Simulation summary

Sn₂PbRh₃ (space group #189) | r²SCAN | density ρ 10.47 g/cm^3 | ΔE vs. competing phases -26 meV atom⁻¹ | energy of cohesion 4.68 eV per atom | electronic density of states at the Fermi level N(EF) 0.26 per eV per atom
ZnBi₃PbLi₃Cl₁₆ (space group #81) | r²SCAN | ΔEf -1.42 eV per atom
FeKO₂ (space group #166), temperature: 300 | Boltzmann equation in PET-OMat, on a structure that the potential relaxed and DFT didn't | relative coherence contribution to the lattice thermal conductivity at 300 K (BTE, machine-learned potential) 3.79 % | MLIP-BTE ratio of four-phonon to total scattering for heat-conducting modes at T = 300 K 6.4 % | MLIP-BTE mean free path Λ50 at 50% thermal conductivity accumulation at 300 K 15.4 nm | BTE-calculated a-axis lattice thermal conductivity κL at T = 300 K using a machine learning potential (MLP) 7.38 W/m-K | lattice thermal conductivity along the b axis at 300 K from the Boltzmann transport equation with a machine-learning potential 7.38 W/m-K | c-axis κ_lat at 300 K from Boltzmann transport with a machine-learned force field 6.00 W/m-K
Ni₁₂La (space group #139) | r²SCAN, Reuss's bound at 300 K | BR (300 K, r2SCAN) 152.6 GPa
brenkite (Ca₂CO₃F₂) | HSE06 | calculated smallest valence-to-conduction band separation at the same k-point 7.41 eV
GaIn₂N₃ (space group #36) | r²SCAN+rVV10 | ΔEf -0.33 eV per atom
Ba₂K₃P (space group #166) | r²SCAN | ΔEf -0.52 eV per atom
AlSi₃C₃N (space group #156) | MPB, on r²SCAN with the gap of HSE06 | shortest wavelength with anomalous dispersion in a waveguide 507 nm
ThWN3 (space group Pm-3m) | r²SCAN | volume per atom 12.5 A^3/atom
ZnCu₂S₆(102) (space group #58) | r²SCAN+rVV10 | surface formation energy 0.56 J/m^2
In₂RhNi (space group #225) | r²SCAN+rVV10 | rigidity modulus 31 GPa | tensile modulus 87 GPa
KSnS2 (space group P63/mmc), wavelength: 633, thickness: 10 | r²SCAN | polarised reflectance contrast ΔR at 633 nm 5 points
Sc2NbC3 (space group Immm) | r²SCAN | density ρ 5.04 g/cm^3 | ΔE vs. competing phases 78 meV atom⁻¹ | energy of cohesion 6.84 eV per atom | electronic density of states at the Fermi level N(EF) 0.37 per eV per atom
BeZn₇Te₈(100) (space group #216) | r²SCAN+rVV10 | surface formation energy 0.59 J/m^2
BeZnSnGeP4 (space group I-4) | r²SCAN | B0 82 GPa
Ni4VO4(PO4)F2 (space group Cc) | r²SCAN+U | volume per atom 11.1 A^3/atom
Ti₄Al₃Cs₃SiO₁₆ (space group #111) | r²SCAN | ΔEf -3.06 eV per atom
Mg₂₃Sr₆Na(311) (space group #225) | r²SCAN | surface formation energy 0.64 J/m^2
Nd₃CaTe₄ (space group #166) | r²SCAN | volume per atom 32.5 A^3/atom
AlZnPSe (space group #160) | r²SCAN+rVV10 | density ρ 3.93 g/cm^3 | energy of cohesion 3.68 eV per atom
Mn₇Ba₃O₁₀ (space group #59) | r²SCAN+U | largest local moment 4.23 Bohr magnetons | μ_0M_s 0.00 T | energy gain of the FM state over the most stable alternative spin configuration -79 meV per magnetic atom
LaSbO₄ (space group #14) | HSE06 | calculated smallest valence-to-conduction band separation at the same k-point 4.22 eV | density ρ 6.57 g/cm^3 | ΔE vs. competing phases 14 meV atom⁻¹
HgSrBaGe (space group #74) | r²SCAN (remark: without scattering by electrons; metallic, and in good metals electrons carry most of the heat; the lattice part leaves out scattering by electrons, so may be too high) | lattice thermal conductivity κa at 300 K from r2SCAN BTE calculations 1.51 W/m-K | κL along b at 300 K (r2SCAN, phonon BTE) 1.63 W/m-K | lattice thermal conductivity along the c axis at 300 K (BTE, r2SCAN) 0.42 W/m-K | mean κ_lat at 300 K with no phonon–isotope scattering (r2SCAN phonon BTE) 1.20 W/m-K | highest principal lattice thermal conductivity (LTC) at 300 K from an r2SCAN phonon BTE calculation 1.63 W/m-K
SnGe3Se4 (space group R3m), temperature: 900, bands: hse06, carriers: electrons, doping: 19 | r²SCAN's bands fitted to HSE06's (with spin-orbit coupling) | Eg of the adopted band structure in HSE06 with spin-orbit interaction 0.38 eV
Ir₃ScB₄ (space group #176) | r²SCAN | calculated electronic band gap 0.00 eV
AlBO3 (space group P21/c) | r²SCAN | B0 247 GPa [measured: AlBO3 (R-3c): bulk modulus = 207.2 GPa (synchrotron powder XRD in a diamond anvil cell at room temperature)]
Zn(OH)2·H2O (space group P31c) | DD-r²SCANH with spin-orbit coupling | calculated electronic band gap 8.43 eV
Cs4Re2O9 (space group P21) | r²SCAN | density ρ 5.15 g/cm^3 | ΔE vs. competing phases 43 meV atom⁻¹ | energy of cohesion 4.86 eV per atom
IrRhO₄ (space group #113) | r²SCAN | net spin moment 0.00 μ_B/atom
Sn4Se3S (space group Pm) | HSE06 | calculated smallest valence-to-conduction band separation at the same k-point 1.35 eV [measured: Sn4Se3S (alloy, Pnma): band gap = 0.94 eV (300 K)]
Pd2HfS6 (space group P-3m1) | r²SCAN+rVV10 | rigidity modulus 21 GPa | tensile modulus 55 GPa
Sc15Sb17S48 (space group P1) | r²SCAN | net spin moment 0.00 μ_B/atom